C6H16GeI2P2 (P-1): calculated and measured properties

Volume: expt.: 12.36 Å³/atom (120 K, diffraction) | calculated: r²SCAN+rVV10 12.25 Å³/atom